Computed values

rhombohedral graphite (C), -1.2% strain applied along the [1-100] axis; DFT (LDA) (remark: doubtful: the cells may differ in a second way, such as a distortion that only some of them made, so their differences needn't come from the stated change); cell volume per atom 8.3 Å³/atom; vs experiment: unstrained C (R-3m): volume = 8.74 Å³/atom (diffraction)
hexagonal Ca3Au2AgTl3 in P-62m; DFT-PBEsol; cell volume per atom 23.8 Å³/atom
KNaBeGeCl6 in R3; DFT-r2SCAN; cell volume per atom 28.0 Å³/atom
monoclinic Sr5CaO6 in C2/m, (010) in-plane biaxial strain of -1%; MACE-MPA-0 (machine-learned potential); cell volume per atom 16.8 Å³/atom
trigonal Bi2S3 in P31c; MACE-MPA-0+D3(BJ) (machine-learned potential) (remark: doubtful); cell volume per atom 24.5 Å³/atom; vs experiment: Bi2S3 (Pnma): volume = 25.36 Å³/atom (diffraction)
tetragonal Ba2RuPbS6 in P4/mmm; DFT-PBEsol; cell volume per atom 24.4 Å³/atom
trigonal ZnGa2GeO6 in P-3m1; SevenNet-l3i5+D3(BJ) (machine-learned potential); cell volume per atom 11.4 Å³/atom
monoclinic C5H8Cl8Nb2O5 in P21/c; rVV10; cell volume per atom 15.7 Å³/atom; vs experiment: volume = 15.98 Å³/atom (173 K, diffraction)